DFT results

TM gives Co1 La1 Si1 (P4/nmm, #129) a formation energy of -0.74 eV per atom.
DFT (r2SCAN) gives Ge1 Si7 Sn4 (P3m1, #156) a lattice constant a of 4.099 Å, a lattice constant c of 20.41 Å, a density of 4.160 g/cm³ and a mean distance to the nearest neighbour of 2.477 Å.
Experiment gives O2 Te1 (alpha-O2 Te1 (paratellurite), P41212) a smallest direct gap of 3.79 eV (powder, diffuse reflectance spectroscopy). LAK predicts that O2 Te1 (Ima2, #46) has a theoretical smallest direct gap of 3.387 eV.
GW (G0W0@HSE06) gives Ba1 Li2 O4 Si1 (I-42m, #121) (-2% (100) biaxial strain) a theoretical band gap of 7.52 eV.
DFT (LDA) predicts that Ca2 Cu1 Ge1 Ni3 Si1 (P3m1, #156) has a theoretical band gap of 0.00 eV.
DFT (PBEsol) gives Hf1 O5 W1 (Cm, #8) (remark: doubtful) a hole mass (harmonic mean over directions) of 1.297 m_e.
r²SCANh predicts that ordered Al<sub>0.5</sub>In<sub>0.25</sub>Ga<sub>0.25</sub>Se<sub>0.5</sub>S<sub>0.5</sub> (Cm, #8) (Cm ordered phase, 0% dissimilar pairs) has a theoretical band gap of 2.31 eV.
DFT (r2SCAN) predicts that ordered Cs<sub>0.5</sub>Rb<sub>1.5</sub>MgSn (Pm, #6) has a formation energy of -0.24 eV per atom.
DFT (PBEsol) predicts that Li7 O6 Ta1 (R3, #146) (+1% equibiaxial strain in (10-10), other strain components zero) (remark: doubtful) has a mean electron effective mass of 2.30 electron masses.
PET-OMAD-S (machine-learned potential) predicts that As1 Au1 Sr1 (P6<sub>3</sub>/mmc, #194) has a formation energy of -0.92 eV per atom.
DFT (r2SCAN) gives Pb4MnSe2Te3 (I4mm) (remark: not the ground state) a largest spin moment on one atom of 4.590 μB.
DFT (PBEsol) predicts that ordered TiIn<sub>0.8</sub>Ga<sub>0.2</sub> (P4/mmm, #123) has a volume of 17.8 Å³ per atom.
DFT (r2SCAN) predicts that Ag3 Ni1 Pt2 (C2/m, #12) has a volume of 15.3 Å³ per atom.
DFT (r2SCAN) predicts that MgTi3Ir2NiIn2 (Amm2) has a volume of 16.3 Å³ per atom.
MS-PBEl predicts that Ga4NPAs2 (P3m1) has a theoretical band gap of 0.00 eV.
DFT (r2SCAN) gives Pb2ZrO2Se2 (I4/mmm) (+3% uniaxial strain along [110], other dimensions held) a hole mass (harmonic mean over directions) of 0.295 m_e, an energy relative to the unstrained cell of 12.52 meV/atom and a uniaxial stress, positive in tension of 6.274 GPa.
HSE06+D3 predicts that As1 S2 (C2, #5) has a lattice constant a of 14.15 Å, a lattice constant b of 4.239 Å, a lattice constant c of 11.70 Å, a density of 3.097 g/cm³, a mean distance to the nearest neighbour of 2.172 Å and a β of the conventional cell of 121.8 °.
hybrid DFT (HSE06) predicts that Al3 Mn1 Si2 Zr3 (P-62m, #189) has a theoretical band gap of 0.00 eV.
DFT (PBEsol) predicts that Co2 Ni1 Si2 (R3m, #160) has an elastic constant C33 of 322.7 GPa, an elastic constant C44 of 81.41 GPa, a Poisson's ratio (Hill average) of 0.332, a longitudinal speed of sound in a polycrystal of 6.771 km/s, a transverse speed of sound in a polycrystal of 3.398 km/s and an elastic Debye temperature of 517.4 K.
rev-vdW-DF2 gives Ta4 Te10 Zr1 (R3m, #160) (remark: doubtful: it includes the strain energy of another functional's geometry) a formation energy of -0.37 eV per atom.
DFT (r2SCAN) gives ordered In<sub>0.4</sub>Ga<sub>0.6</sub>P<sub>0.8</sub>As<sub>0.2</sub> (Cm, #8) (uniaxial strain ε = +2% along [100]) a volume of 23.1 Å³ per atom.
DFT (LDA) gives ordered LiMg<sub>0.5</sub>Cd<sub>0.5</sub>Sb (P-4m2, #115) (remark: without LO-TO splitting) a highest zone-center phonon frequency of 333 cm⁻¹.
hybrid DFT (HSE06) predicts that Cd1 N2 Zr1 (I4<sub>1</sub>/amd, #141) (uniaxial strain ε = +1% along [001]) has a theoretical smallest direct gap of 2.639 eV, an energy relative to the unstrained cell of 0.416 meV/atom and a uniaxial stress, positive in tension of 1.160 GPa.
DFT (PBEsol) predicts that full-Heusler FeCo<sub>2</sub>Ge (-1% (110) biaxial strain) (remark: doubtful: the average over energy may be far from the value at the Fermi level itself, and can even change the other way) has a density of states within about 0.2 eV of the Fermi level of 1.122 states/eV per atom.